{"compound": "RbTh2P3", "space_group": "P-3m1", "method": "HSEsol", "computed E_g [eV]": 1.33}
{"compound": "zinc-blende gallium(III) arsenide", "space_group": "F-43m", "method": "an optimally tuned hybrid with spin-orbit coupling", "computed E_g [eV]": 1.25, "experimental value": "band gap 1.4 eV (cubic, 298 K)"}
{"compound": "Sr5Nb2O10", "space_group": "Pc", "method": "r²SCAN+rVV10", "computed E_g [eV]": 3.10}
{"compound": "CoFeV5N7", "space_group": "P3m1", "method": "r2SCAN", "computed E_g [eV]": 0.00}
{"compound": "Ag7CmV7MoO8F32", "space_group": "P1", "method": "HSE06", "computed E_g [eV]": 0.99}
{"compound": "ordered BeGe0.5Si0.5N2", "space_group": "Pmn21", "method": "r2SCAN", "computed E_g [eV]": 4.91}
{"compound": "AgCd2AlO4", "space_group": "I-42m", "method": "HSE06", "computed E_g [eV]": 1.36}
{"compound": "Tl(IO3)(SeO4)", "space_group": "P-1", "method": "r²SCAN+rVV10", "computed E_g [eV]": 2.83}
{"compound": "LiSc2PSe2", "space_group": "P-3m1", "method": "evGW0", "computed E_g [eV]": 1.27}
{"compound": "Sn5Se4", "space_group": "P21/c", "method": "HSE06", "computed E_g [eV]": 0.35}
{"compound": "DyY3S6", "space_group": "P21/m", "method": "HSE06", "remark": "4f levels left out", "computed E_g [eV]": 1.53}
{"compound": "K16PdTi15S40", "space_group": "P1", "method": "r²SCANh", "computed E_g [eV]": 1.33}
{"compound": "beta-arsenic(III) telluride", "space_group": "R-3m", "method": "HSE06", "computed E_g [eV]": 0.41, "experimental value": "As2Te3 (amorphous): optical gap 0.83 eV (298 K, from (αħω)^1/2 extrapolation)"}
{"compound": "ZnSO4", "space_group": "I-4", "method": "HSE06", "computed E_g [eV]": 6.66}
{"compound": "Ca2Hf3O8", "space_group": "P-1", "method": "HSE06", "computed E_g [eV]": 5.61}
{"compound": "Cs2HfS3", "space_group": "Cmcm", "method": "HSE06", "computed E_g [eV]": 2.93}
{"compound": "NaCuSe", "space_group": "P63/mmc", "method": "DD-r²SCANH with spin-orbit coupling", "computed E_g [eV]": 1.26}
{"compound": "InSbSe3", "space_group": "P321", "method": "r²SCAN+rVV10", "computed E_g [eV]": 0.63, "experimental value": "InSbSe3 (Pnma): band gap 0.92 eV (optical measurement)"}
{"compound": "NbSb3O8", "space_group": "P-1", "method": "PBEsol", "computed E_g [eV]": 1.57}
{"compound": "Cs3Li2GeAs3", "space_group": "C2/m", "method": "HSE06", "computed E_g [eV]": 1.50}
{"compound": "AlSiP", "space_group": "R3m", "method": "r2SCAN", "computed E_g [eV]": 1.39}
{"compound": "Ba2IrNbO6", "space_group": "Fm-3m", "method": "HSE06", "computed E_g [eV]": 3.00}
{"compound": "Pa2GeO6", "space_group": "P-1", "method": "r²SCAN+rVV10", "computed E_g [eV]": 1.40}
{"compound": "Sc2HfIr", "space_group": "Cmcm", "method": "r2SCAN", "computed E_g [eV]": 0.00}
{"compound": "AgPb2Nb3O10", "space_group": "Cm", "method": "HSEsol", "computed E_g [eV]": 1.12}
{"compound": "Al2Si4O10(O2)", "space_group": "P-1", "method": "HSE06", "computed E_g [eV]": 5.71}
{"compound": "GeSb2S4", "space_group": "R-3m", "method": "HSE06", "computed E_g [eV]": 0.79}
{"compound": "Ra4TiO6", "space_group": "Amm2", "method": "HSE06", "computed E_g [eV]": 3.27}
{"compound": "B2TeO6", "space_group": "P21/c", "method": "HSE06", "computed E_g [eV]": 5.45}
{"compound": "TlSmMo2O8", "space_group": "Pbcn", "method": "HSE06", "remark": "4f levels left out", "computed E_g [eV]": 4.08}
{"compound": "ScCoGe", "space_group": "Pnma", "method": "HSE06", "computed E_g [eV]": 0.00}
{"compound": "SrMgCl4", "space_group": "I41/a", "method": "HSE06", "computed E_g [eV]": 6.70}